Within LDA, MnCo$_6$ (Cmcm) (remark: doubtful) is found to have an average DOS within approximately ±0.4 eV of the Fermi level of 1.487 states/eV per atom, a near-E$_F$ spin polarization of -17.58 % and a maximum site-projected spin moment of 1.192 Bohr magnetons. Within PET-MAD-S 1.6 (machine-learned potential), InGa$_2$P$_3$ (Imm2) (at 8 gigapascals) is found to have a volume per atom of 20.1 Å3/atom. Within PBE+D3(BJ), hexagonal zinc telluride (P6$_3$mc) is found to have a calculated smallest direct gap of 1.220 eV. As measured, ZnTe (P63mc) has a band gap of 2.3 eV (nanostructure, micro-photoluminescence of single nanowires at room temperature). Within PBEsol, Li$_2$Cr$_3$SO$_8$ (R$\bar{3}$m) is found to have a density of 3.992 g/cm^3, a nearest-neighbor distance averaged over all atoms of 1.880 Å, a unit cell dimension a of 5.820 Å, a unit cell dimension c of 14.03 Å and a mean distance between the sulfur site and the 6 closest atoms of 1.858 Å. Zr$_2$Mo$_3$Co (P6$_3$/mmc) was studied in PBE, where its maximum site-projected spin moment equals 0.000 Bohr magnetons. Within PBE0@PBE, BiAsN2F2 (C2/c) (+1.5% shear strain between [001] and [010]) is found to have a calculated smallest direct gap of 3.924 eV. Within r2SCAN+D3(BJ)-ATM, HfSi$_3$O$_8$ (C222) is found to have a calculated band-gap energy of 5.38 eV. CsGeBrI$_2$ (Cm) was studied in r2SCAN, where its calculated band-gap energy equals 0.81 eV. Within PET-OMat-S (machine-learned potential), Sn$_2$GeSi$_3$N$_8$ (Pm) is found to have a lowest zone-center optical phonon frequency (negative if imaginary) of 86.53 cm-1. NaCuO (I4/mmm) was studied in LDA, where its calculated smallest direct gap equals 1.514 eV. Within PBEsol, Sc3AlGaN5 (Cm) is found to have an electron effective mass m* of 0.35 m0. lithium orthozirconate (Li$_4$ZrO$_4$) (Cmcm) was studied in PBEsol, where its directionally averaged hole effective mass (harmonic mean) equals 2.148 m0. BaPbSn$_2$O$_6$ (Cm) was studied in r2SCAN, where its mean distance between the tin site and the 6 closest atoms equals 2.059 Å. An ultrathin sheet of platinum(IV) selenide (PtSe$_2$) was studied in GFN1-xTB (tight binding) (remark: without LO-TO splitting), where its highest phonon wavenumber at q = 0 (without LO–TO splitting) equals 218 cm-1. zinc-blende aluminium arsenide (F$\bar{4}$3m) (biaxial ε$_∥$ = +1%, (001) plane) was studied in HSE06@PBE, where its calculated smallest direct gap equals 2.382 eV. Experimentally, unstrained AlAs (zincblende, F-43m) has a smallest direct gap of 3.03 eV (300 K, excitonic gap, photoluminescence). Within PBEsol, Ti4Al2CN (P-3m1) (-2.4% biaxial strain in the (10-10) plane) is found to have an average DOS within approximately ±0.2 eV of the Fermi level of 0.436 states/eV per atom, a strain energy E$_s$ of 17.62 meV per atom and a ⟨σ$_∥$⟩ (tension positive) of -9.110 GPa.